Simulation summary

SevenNet-0 (machine-learned potential) run on D019 NbCo3 (0001), 6.2 Å film finished: surface energy per unit area = 1.85 J m-2
GGA-PBEsol run on Ti6GaAl5 (C2/m) finished: D(E) averaged from about 0.4 eV below to about 0.4 eV above EF = 0.852 states/eV per atom
PBE0@PBE run on zinc silicon nitride (11-20) (P3m1), 4.6 Å film finished: computed band gap = 3.24 eV
MS2 run on AlNbAs2Br2 (Pm) finished: computed band gap = 0.36 eV
GGA-PBE run on Co6Pd (C2/m) finished: heat of formation = 0.06 eV/atom
MACE-MPA-0 (machine-learned potential) run on Li4In2GaAs (C2/m) finished: mean atomic volume = 17.9 Å^3/atom
PBE+SOC run on matlockite PbFCl (100), 10.2 Å film finished: surface energy per unit area = 0.24 J m-2
GGA-PBEsol run on rock-salt sodium fluoride (Fm-3m) finished: computed band gap = 6.19 eV [measured: band gap 11.5 eV (approximate value)]
HSE run on BiSbTe3 (P2/m), 2D sheet, 2 layers finished: E_vac − E_VBM = 4.97 eV
PET-OMat-S (machine-learned potential) run on ZrTi3O8 (Cmmm), neutral Zr-on-Ti antisite (site 1 of 2), 48-atom cell, from the pure elements finished: formation energy E_f = -1.12 eV
PBE+D3(BJ) run on CuSnO2 (P4mm), 2D sheet, 2 layers finished: average nearest-neighbor distance ⟨dNN⟩ = 2.020 Å, separation of the outermost nuclei along the surface normal = 5.928 Å, average interlayer spacing = 4.380 Å
PBE0 run on K4ZnAs2 (R-3m), point defect Au_Zn, 1 in 4 (remark: doubtful) finished: computed widest gap in the density of states around EF = 1.311 eV
GGA-PBEsol run on HfSiC2 (11-20) (P3m1), 6.6 Å film finished: surface energy per unit area = 1.71 J m-2
GGA-PBE run on Na4RuPtSb4 (P-1), neutral Pt-on-Na antisite (15-fold site), 30-atom cell, from the pure elements finished: formation energy E_f = 0.48 eV
GGA-PBE run on MgZnO2 (10-10) (R-3m), 3.5 Å film finished: computed lowest direct band-gap energy E_dir = 1.400 eV [measured: MgZnO2 (alloy, P63mc): band gap 4.5 eV (film)]
GGA-PBE run on PtNiSi (110) (F-43m), 9.8 Å film finished: average nearest-neighbor distance ⟨dNN⟩ = 2.370 Å, slab thickness between the outermost nuclei = 7.945 Å, shortest interatomic contact = 2.327 Å
rev-vdW-DF2 run on PbGa2GeTe2 (C2/m) finished: heat of formation = -0.09 eV/atom
PBE+D3(BJ) run on VPt2Se6 (C2/m), sheet, 2 layers finished: maximum spin magnetic moment on a single atom = 1.156 μ_B
LDA run on TaWSe4 (C2/m), 2D sheet, 2 layers finished: D(E) averaged from about 0.2 eV below to about 0.2 eV above EF = 0.539 states/eV per atom
LDA run on In2GaAlN4 (11-20) (P3m1), 8.4 Å film finished: E_vac − E_CBM = 4.85 eV
GGA-PBE run on ScCoTe (110) (F-43m), 4.3 Å film finished: E_vac − E_VBM = 3.47 eV
MACE-MPA-0+D3(BJ) (machine-learned potential) run on RbNiCl3 (P63/mmc), neutral Cl vacancy, 30-atom cell, from the pure elements finished: formation energy E_f = 1.98 eV
PBE+D3 run on K6BiSbS8 (Cm) (remark: doubtful) finished: effective mass of electrons = 0.73 m_0
GGA-PBE run on HfTiO4 (I-4m2), Zr substituting for Hf, 1 in 5 (remark: doubtful: it includes the strain energy of another functional's geometry) finished: substitutional energy = 0.23 eV